First-principles data

When a neutral N interstitial in Ti5SiN8 (I-4) (28-atom cell, from the pure elements) is calculated with r²SCAN, the formation energy is 1.93 eV.
When a neutral As_Al center (next to 2 As and 2 P) in Al4PAs3 (No. 25) (32-site supercell) is calculated with PBE0@PBE (remark: doubtful), the calculated largest Eg near the Fermi energy is 1.262 eV.
We ran PBE on W3ReS6Se2 (No. 156) (remark: doubtful: it includes the strain energy of another functional's geometry) and found that its alloy formation enthalpy from the P3m1 parent compounds W2S3Se and Re2S3Se is 9.771 meV atom⁻¹.
We ran PBEsol on the (10-10) surface of Nb2N3 (P-3m1) (7.8 Å film) and found that its mean nearest-neighbour (NN) spacing is 1.794 angstrom, its film thickness t from the outermost nuclear positions is 6.485 angstrom and its closest atom–atom distance is 1.327 angstrom.
When TaMo3N4 (tantalum molybdenum nitride) (No. 187) is calculated with PBE, the mean density of states in a window of roughly ±0.4 eV centred on EF is 0.332 states/eV per atom.
When the (110) face of aluminium antimonide (No. 216) (thickness t = 13.1 Å) is calculated with PBE (remark: doubtful: it includes the strain energy of another functional's geometry), the surface energy γ is 0.55 J/m^2.
We ran PBEsol+D3(BJ) on the (11-20) face of Zn2AsBr (No. 160) (thickness t = 8.1 Å) and found that its surface energy γ is 0.49 J/m^2.
Experiment gives bulk Ge2SSe (alloy, Pnma) a smallest direct gap of 1.38 eV (polarised absorption and photoreflectance). We ran HSE06@PBE on a freestanding sheet of Ge2SSe (No. 11) (layer number N = 1) and found that its calculated minimum direct band gap is 2.215 eV.
When the (11-20) face of Al2AsSb (No. 156) (thickness t = 6.3 Å) is calculated with PBE, the valence band maximum below the vacuum level is 5.09 eV.
When the (100) surface of CaHfO2Te (I4mm) (7.6 Å film) is calculated with PBE, the EA is 1.90 eV.
When a neutral In vacancy in InSb (P3m1) (36-atom cell, Sb-rich) is calculated with MACE-MPA-0 (machine-learned potential), the formation energy is 1.07 eV.
We ran MACE-MPA-0 (machine-learned potential) on a neutral Al-on-Ga antisite (site 3 of 3) in Ga3AlP4 (P3m1) (32-atom cell, from the pure elements) and found that its formation energy is -0.39 eV.
When a Te_Br center in CsK3Br4 (cesium potassium bromide) (No. 229) (1/16 substitution) is calculated with RPBE (remark: doubtful: it includes the strain energy of another functional's geometry), the energy of substitution is 2.72 eV.
We ran optB88-vdW on Y4AsPS3 (No. 187) and found that its atomic volume is 25.0 Å^3/atom.
When the (11-20) face of cobalt monoaluminide (No. 187) (thickness t = 8.1 Å) is calculated with PBEsol, the total magnetic moment per atom is 0.31 μB/atom.
When BeBrCl (No. 46) is calculated with r2SCAN+rVV10 (remark: doubtful: it includes the strain energy of another functional's geometry), the formation energy is -1.51 eV atom⁻¹.
We ran PBEsol on the (001) face of TiAu2 intermetallic (No. 139) (thickness t = 16.9 Å) and found that its total magnetic moment per atom is 0.10 μB/atom.
We ran WC on a (110)-oriented slab of iron platinum (thickness ≈ 8 Å, Co substituted for the outermost Fe) and found that its total magnetic moment per atom is 1.42 μB/atom.
We ran GFN1-xTB (tight binding) on InGa4AsP4 (I-4) and found that its bulk modulus is 70 GPa.
When Pb substituting for In (site 3 of 3) in In3GaS4 (P3m1) (1 in 12) is calculated with PBE+D3(BJ), the length of lattice vector a is 3.820 angstrom, the lattice constant c is 16.09 angstrom, the average bond length at the dopant site (4 nearest neighbors) is 2.762 angstrom and the ΔV/V (per-atom volumes) is 1.410 %.
We ran WC on the (010) face of GeSiO4 (No. 7) (thickness t = 14.3 Å) and found that its calculated bandgap is 2.89 eV.
We ran PBEsol on MgCd3Te4 (magnesium cadmium telluride) (No. 160) and found that its length of lattice vector a is 4.583 angstrom, its lattice constant c is 44.80 angstrom, its density ρ is 5.330 g/cm^3, its mean nearest-neighbour (NN) spacing is 2.801 angstrom and its closest atom–atom distance is 2.790 angstrom.
When the (100) surface of Ga2O3 (C2/m) is measured, the electron affinity is 4 eV (single crystal, (100) face, photoemission spectroscopy). We ran HSE06@PBE on the (100) face of beta-gallium sesquioxide (No. 12) (thickness t = 11.8 Å) and found that its EA is 4.13 eV.
When CuRu3 intermetallic (No. 221) is calculated with PBEsol, the total magnetic moment per atom is 0.37 μB/atom.
In experiments on Ti (P63/mmc), the mean surface energy is 1.7 J/m². When the (10-10) surface of Ti (P6/mmm) (5.1 Å film) is calculated with r²SCAN, the surface energy γ is 2.37 J/m^2.
When WMoSO3 (Amm2) is calculated with r²SCAN, the atomic volume is 12.7 Å^3/atom.
When HgCd3S2Se2 (No. 8) is calculated with Stillinger-Weber (force field), the isotropic shear modulus μ (Hill approximation) is 32.02 GPa, the E_Hill is 80.97 GPa, the isotropic Poisson ratio (VRH) is 0.264, the polycrystalline longitudinal elastic wave velocity vl is 4.085 km/s, the transverse elastic wave velocity in the polycrystal is 2.312 km/s and the Debye temperature derived from elastic moduli is 257.3 K.
When yttrium indate (No. 12) is calculated with PBE, the formation energy is -2.50 eV atom⁻¹.
We ran PBEsol on LiAgCl2 (lithium silver chloride) (No. 166) and found that its length of lattice vector a is 3.721 angstrom, its lattice constant c is 18.46 angstrom, its density ρ is 4.179 g/cm^3, its mean nearest-neighbour (NN) spacing is 2.608 angstrom and its closest atom–atom distance is 2.571 angstrom.
When Li6GeMoO8 (No. 3) is calculated with PBE, the length of lattice vector a is 4.976 angstrom, the b-axis length is 6.078 angstrom and the lattice constant c is 5.078 angstrom.
We ran PBE on Ba2TeSe (P4/mmm) (remark: doubtful: it includes the strain energy of another functional's geometry) and found that its alloy formation enthalpy from the Fm-3m parent compounds BaTe and BaSe is 33.83 meV atom⁻¹.
Measurements on bulk LiNbO3 (R3c) find a smallest direct gap of 4.0 eV (single crystal, 298 K, direct transition). We ran r²SCAN on the (0001) face of ilmenite-type lithium metaniobate (No. 148) (thickness t = 18.9 Å) and found that its calculated minimum direct band gap is 4.438 eV.